We ran DFT (PBEsol) on a neutral Ge vacancy (V_Ge) in chalcopyrite-type ZnGeP₂ (32-atom cell) and found that its calculated widest DOS gap near the Fermi level EF is 0.748 eV and its calculated E_LUMO − E_HOMO is 0.000 eV. As measured, undoped ZnGeP2 (I-42d) has a band gap of 2.0 eV (single crystal, absorption edge and electroreflectance).

We ran PET-OMat-S (machine-learned potential) on Ge₃Si₃N₈ in Imm2 and found that its average volume per atom is 9.3 Å3/atom.

We ran PET-MAD-S 1.6 (machine-learned potential) on Ta₅ZrC₆ in C2/m (remark: without LO-TO splitting) and found that its highest optical phonon frequency at Γ is 625 cm⁻¹.

We ran DFT (PBE) on a (001) surface slab of Ag₂Sc (about 14 Å thick) and found that its unit cell dimension a is 3.568 angstrom, its mean nearest-neighbour (NN) spacing is 2.932 angstrom and its vertical distance between the top and bottom atoms is 12.02 angstrom.

When Mg₄Te₃S in Pm-3m is calculated with HSE06@PBE, the calculated band gap is 1.16 eV.

We ran r2SCAN+rVV10 on a Cu dopant on a Pt site (Cu_Pt) in Pt₂Ti₂SiGe in P-4m2 (1 in 8) and found that its net magnetic moment of the simulation cell (spin only) is 0.946 μ_B and its max. atomic spin moment ms is 0.143 μ_B.

When ZnMg₂Si₂GeP₆ in Cm is calculated with r2SCAN meta-GGA, the E_f is -0.26 eV/atom.

We ran PBE+rVV10L on a (11-20)-oriented CuCo surface in R-3m (3.7 Å film) and found that its vacuum work function is 4.51 eV.

When a (010)-oriented monoclinic HfO₂ surface (10.4 Å film) is calculated with HSE06 hybrid DFT (remark: doubtful: the cell's symmetry or starting geometry may have kept it from a lower structure), the calculated Eg^dir is 2.975 eV. In the lab, bulk HfO2 (monoclinic, P21/c) shows a smallest direct gap of 5.61 eV (powder, 300 K, diffuse reflectance).

When a (100)-oriented CuLiO₂ surface in C2/m (12.5 Å film) is calculated with SevenNet-0 (machine-learned potential), the E_surf is 0.19 J/m².

When a (010)-oriented ZnMgO₂ surface in Pmc2₁ (11.4 Å film) is calculated with revPBE+D3(BJ), the calculated Eg^dir is 2.281 eV. Measurements on ZnMgO2 (alloy, P63mc) find a band gap of 4.5 eV (film).

When Pb substituting for Ge in Ni4GeSi3 in Pm (1 in 4) is calculated with DFT-LDA, the DOS within ~0.4 eV of EF is 0.281 states/eV per atom.